r²SCAN predicts that zinc blende GaAs (110) in F4̄3m (d_slab = 16.0 Å) has a calculated band gap of 1.2 eV. Measurements on bulk GaAs (F-43m) find a band gap of 1.5 eV (0 K). PET-OMAD-S (machine-learned potential) predicts that orthorhombic tridymite (SiO₂) in C222₁ has a volume of 15 Å³/atom. Experiment gives it a volume of 15.08 Å³/atom (diffraction). HSE06@PBE gives orthorhombic SnGeO₄ (010) in Cmmm (d_slab = 9.8 Å) a calculated smallest direct gap of 2.508 eV. PBEsol predicts that rock salt LiI (001) (d_slab = 5.9 Å) has a mean distance to the nearest neighbour of 2.788 Å, a distance between the film's outermost nuclei of 3.228 Å and a shortest distance between two atoms of 2.788 Å. SevenNet-l3i5 (machine-learned potential) predicts that monoclinic HfTiO₄ (001) in P2/c (d_slab = 10.2 Å) has a surface energy of 1.0 J/m2. MACE-MPA-0 (machine-learned potential) predicts that orthorhombic MgZn₄S₃O₂ in Imm2 has a formation energy of -1.2 eV/atom. PBE predicts that cubic Rb₂GeF₆ has a volume of 19 Å³/atom. When Rb2GeF6 (P63mc) is measured, the volume is 16.35 Å³/atom (diffraction). PBEsol predicts that a barium substitutional on sodium (Ba_Na) in monoclinic NaLiAl₂O₄ in C2/m (1-in-4 replacement) (remark: doubtful) has a net spin moment of the cell of 0.278 μB and a largest spin moment on one atom of 0.012 μB.